Computed values

Formula  Symmetry  measured  Theory  Volume [Å³ per atom]
CaAl2O4  P21, monoclinic  CaAl2O4 (P21/c): volume = 12.73 Å³/atom (diffraction)  DFT-r2SCAN  12.8
Na3Tl2  R-3m, rhombohedral  -  DFT-r2SCAN  26.9
MoO3  P31c  MoO3 (Pnma): volume = 12.69 Å³/atom (diffraction)  DFT-r2SCAN  15.2
demicheleite-(Cl) (BiSCl)  -  volume = 25.79 Å³/atom (diffraction)  r2SCAN+rVV10  24.2
Cs2CrSnCl6  I4/mmm, tetragonal  -  DFT-HSE06  30.9
LiBi(TeO3)2  Pc, monoclinic  -  DFT-r2SCAN  15.8
LuSI  R-3m, rhombohedral  -  vdW-DF-cx  29.3
xenotime ErPO4  -  volume = 11.73 Å³/atom (diffraction)  DFT-r2SCAN  11.6
Tl3ScF6  R-3, rhombohedral  -  DFT-r2SCAN  18.9
ScOBr  Cmcm, orthorhombic  ScOBr (Pmmn): volume = 20.36 Å³/atom (293 K, diffraction)  r2SCAN+rVV10  21.2
ZnTe  P42/mnm, tetragonal  ZnTe (F-43m): volume = 28.22 Å³/atom (diffraction)  r2SCAN+rVV10  29.6
NaCrSn2Se6  P-31m, trigonal  -  r2SCAN+rVV10  26.7
RhVO4  I41md, tetragonal  -  r2SCAN+rVV10  10.1
Y2AsO3F3  P-1, triclinic  -  r2SCAN+D4  15.0
La2AgSBr5  Cm, monoclinic  -  DFT-r2SCAN  29.4
InTeCl  P213, cubic  -  r2SCAN+rVV10  32.3